compound & space group & system & functional & remark & result & measured \\
\hline
BaSrGa4O8 & P-31m & - & GGA-PBEsol & - & calculated smallest direct gap 2.805 eV & - \\
V3Co6Zn2Ga & Immm, #71 & - & PET-OMat-S (machine-learned potential) & - & shear modulus (Hill average) 68.70 GPa; Young's modulus (Hill average) 184.3 GPa; highest zone-centre vibration of the computed cell 272.1 cm⁻¹; energy of mixing from VCo2Ga and VCo2Zn in the Fm-3m structure 3.799 meV/atom; Poisson's ratio (Hill average) 0.341; longitudinal speed of sound in a polycrystal 5.858 km/s & - \\
Y2Co2In & Immm, #71 & - & GGA-PBEsol & - & density of states within about 0.2 eV of the Fermi level 0.783 states/eV per atom; spin polarisation near the Fermi level 6.38 %; shear modulus (Hill average) 38.04 GPa; Young's modulus (Hill average) 101.1 GPa; largest spin moment on one atom 0.279 μB; Poisson's ratio (Hill average) 0.329 & - \\
Ti3In & I4/mmm, #139 & - & LDA (VWN) & doubtful: it includes the strain energy of another functional's geometry & energy relative to the Pm-3m structure 1.66 meV/atom & - \\
MnCo2Ge & Fm-3m & +1.6% uniaxial strain along [111], other dimensions held & WC & - & density of states within about 0.2 eV of the Fermi level 0.332 states/eV per atom; mean Fermi velocity 4.906 10⁵ m/s; spin polarisation near the Fermi level 97.42 %; largest spin moment on one atom 2.938 μB & unstrained MnCo2Ge (L21, Fm-3m): ordered moment 3.6 μB (for Mn) \\
InB2N2P & I-4m2, #119 & - & mBJ & - & mean electron mass 0.39 electron masses & - \\
Sr2CaSbBr2Cl & P4/mmm, #123 & - & PET-OMAD-S (machine-learned potential) & - & volume 34.1 Å³ per atom & - \\
Al3VO4Cl4 & Fmm2, #42 & - & rev-vdW-DF2+U & doubtful & mean electron mass 4.97 electron masses & - \\
ordered Mg0.25Cd0.75Se & Pmm2, #25 & - & r²SCAN & - & lowest optical phonon at the zone centre (negative if imaginary) 39.46 cm⁻¹; mean electronic relative permittivity 5.776; long-wavelength refractive index (mean over directions) 2.403 & - \\
WSSe & R3m, #160 & +1.5% biaxial strain in the (0001) plane, other dimensions held & B3LYP & - & calculated band gap 1.73 eV & WSSe (R3m): optical gap 1.84 eV (film, 1 layer, photoluminescence band centre) \\
YAuP2 & I-4m2, #119 & on the lattice of YNiP2 & LDA & - & density of states within about 0.2 eV of the Fermi level 0.199 states/eV per atom; mean Fermi velocity 6.398 10⁵ m/s & - \\
Hf3TaN3 & R3m, #160 & on the lattice of Hf3ZrN3 & HSE & - & density of states within about 0.2 eV of the Fermi level 0.251 states/eV per atom & - \\
ZrTaNbSi6 & P2, #3 & - & GGA-PBEsol & - & calculated band gap 0.00 eV & - \\
NbRh3Cd2 & P4/mmm, #123 & - & HSE & without LO-TO splitting & top optical phonon 224 cm⁻¹ & - \\
YSbO4 & I41/a & - & AM05 & - & mean electron mass 0.40 electron masses & - \\
Ba2PbSnO6 & C2/m, #12 & - & mTASK & - & mean electron mass 0.27 electron masses & - \\
LaY3Sb2Se2 & Pm & -1.5% biaxial strain in the (100) plane, other dimensions held & PET-OMAD-S (machine-learned potential) & without LO-TO splitting & top optical phonon 200 cm⁻¹ & - \\
SrClBr & R-3m, #166 & +0.5% biaxial strain in the (11-20) plane & HSE & - & calculated band gap 5.85 eV & - \\
ordered PbS0.25Se0.75 & P4/mmm, #123 & - & HSE & - & density 7.934 g/cm³; mean distance to the nearest neighbour 3.035 Å; lattice constant a 4.327 Å; lattice constant c 12.27 Å; mean distance from the Pb site to its 6 nearest neighbours 3.062 Å & - \\
Ga4N3As & P3m1, #156 & -1.5% uniaxial strain along [1-100] & r²SCAN & - & lattice constant a 3.329 Å; lattice constant c 11.30 Å; density 6.003 g/cm³; mean distance to the nearest neighbour 2.004 Å; shortest distance from As to its first shell of neighbours 2.293 Å; longest distance from As to its first shell of neighbours 2.464 Å & - \\
MgPb2Sn2Se5 & Imm2 & - & MACE-MPA-0 (machine-learned potential) & - & volume 27.5 Å³ per atom & - \\
Au2Ge2BiSb & Pm, #6 & +1% uniaxial strain along [001], other dimensions held & GGA-PBEsol & doubtful: the k-mesh, or the interpolation on it, may be too coarse & energy relative to the unstrained cell 0.745 meV/atom; uniaxial stress, positive in tension 0.762 GPa & - \\
Na2ZnSiS4 & I-4, #82 & - & r2SCAN+D3(BJ)-ATM & doubtful: it includes the strain energy of another functional's geometry & energy of formation -1.18 eV per atom & - \\
MgZn2O3 & P3m1 & +3% biaxial strain in the (0001) plane & rigid-ion Morse (force field) & - & energy relative to the unstrained cell 15.37 meV/atom; mean in-plane stress, positive in tension 6.758 GPa & - \\
FeNi3B2 & Fmm2 & - & AM05 & not the ground state & density of states within about 0.2 eV of the Fermi level 0.813 states/eV per atom; spin polarisation near the Fermi level -29.60 %; largest spin moment on one atom 1.859 μB & - \\
Sr4SbBiO & I4mm, #107 & - & r2SCAN+D3(BJ)-ATM & - & lowest optical phonon at the zone centre (negative if imaginary) 60.61 cm⁻¹; mean electronic relative permittivity 7.606; long-wavelength refractive index (mean over directions) 2.758 & - \\
ZrRuNiSi2 & I-4m2, #119 & - & LDA & - & energy of formation -0.83 eV per atom & - \\
SrF2 & P-62m, #189 & on the lattice of BaF2 & r²SCAN & - & mean distance to the nearest neighbour 2.629 Å; mean distance from the Sr site to its 9 nearest neighbours 2.742 Å & - \\
LaGaOTe2 & Pca21, #29 & - & GW (G₀W₀@PBE) & - & calculated band gap 1.01 eV & - \\
NiCu2In4 & R-3m, #166 & - & SevenNet-0 (machine-learned potential) & - & bulk modulus 73 GPa & - \\
Lu3As2Bi & P-3m1, #164 & - & r²SCAN & - & energy of formation -1.42 eV per atom & - \\
LaScPt2 & Amm2, #38 & on the lattice of LaYPt2 & r²SCAN & - & calculated band gap 0.00 eV & - \\